DFT results

| formula | space group | case | method | remark | result | experimental value |
|---|---|---|---|---|---|---|
| BaEu4Na | P4/mmm | - | PET-OMat-S (machine-learned potential) | - | average volume per atom 46.3 Å3/atom | - |
| 1T-NbSe2 | P-3m1 | at 2 GPa | rVV10 | - | average volume per atom 21.7 Å3/atom | NbSe2 (P-6m2) at ambient pressure: volume 22.24 Å³/atom (diffraction) |
| Al2 In4 P1 Sb5 | P3m1 | -3% isotropic strain within the (0001) plane | PBEsol | - | calculated E$_{g}$ 0.00 eV | - |
| Ag1 Cu1 S4 Ti1 Zn1 | I-4 | - | r2SCAN | - | ΔH$_{f}$ -0.87 eV/atom | - |
| Al1 As2 Ga3 P2 | Fmm2 | sheared by +3.6% between the [010] and [001] axes | DD-RSH-CAM | - | calculated E$_{g}$ 1.82 eV | - |
| sodium silver gold telluride (Na$_{2}$AgAuTe$_{2}$) | P-6m2 | - | HSE06 | - | ΔH$_{f}$ -0.62 eV/atom | - |
| titanium gallium oxide (Ti$_{2}$GaO) | R3m | - | PBEsol | - | near-Fermi-level density of states (DOS, window half-width ≈ 0.2 eV) 0.642 states/eV per atom; average electron speed at the Fermi level 2.147 10⁵ m/s | - |
| zinc-blende InN | - | - | r2SCAN | - | average volume per atom 15.6 Å3/atom | InN (P63mc): volume 15.39 Å³/atom (diffraction) |
| Al3As2Sb | I-4m2 | - | PBEsol | - | bulk modulus B$_{0}$ 65 GPa | - |
| intermetallic ZrCu$_{2}$Hg | Fm-3m | - | r2SCAN+SOC | - | average volume per atom 15.9 Å3/atom | - |
| MoVS3Te | P3m1 | - | LDA | - | near-Fermi-level density of states (DOS, window half-width ≈ 0.2 eV) 0.454 states/eV per atom; spin polarization near the Fermi level -35.05 %; largest atomic spin magnetic moment 0.533 Bohr magnetons | - |
| Bi1 Cu2 La1 O2 Se2 | P4mm | - | rMS-RPBEl | doubtful: the gap is so narrow that the bands may be inverted | directionally averaged hole effective mass (harmonic mean) 1.008 m0 | - |
| calcium aluminum gallium oxide (Ca$_{4}$AlGa$_{3}$O$_{10}$) | Fmm2 | - | HSE06 | - | calculated E$_{g}$^dir 4.414 eV | - |
| As2 S3 | Pnma | - | HSE06+D3(BJ) | - | ΔH$_{f}$ -0.21 eV/atom | As2 S3 (amorphous): formation enthalpy -66.9 kJ/mol (298.15 K) |
| Mn3 S2 Te2 Zn1 | Pm | sheared by +2.4% between the [001] and [010] axes | revPBE0 | - | calculated E$_{g}$ 2.89 eV | - |
| strontium hafnium oxide (SrHfO$_{3}$) | R-3 | -1% isotropic strain within the (0001) plane | PBEsol | - | calculated E$_{g}$ 4.62 eV | unstrained SrHfO3 (cubic perovskite, Pm-3m): band gap 6.1 eV |